Crystal  Symmetry  Case  Method  Result  observed
ordered AuAl0.75Ga1.25  No. 215  -  PET-OMAD-S (machine-learned potential)  K_0 92 GPa  -
TaVC2  No. 187  -  PET-OMat-S (machine-learned potential)  C44 119.5 GPa; ν_VRH 0.353  -
rhombohedral BaTiO3  R3m  +3% uniaxial strain along [0001]  PET-MAD-S 1.6 (machine-learned potential)  volume per atom 13.4 Å³ per atom  unstrained BaTiO3 (R3m): volume = 12.84 Å³/atom (diffraction)
molybdenum  -  at 5 GPa  PET-OMAD-S (machine-learned potential)  volume per atom 15.0 Å³ per atom  Mo (Im-3m) at ambient pressure: volume = 15.59 Å³/atom (diffraction)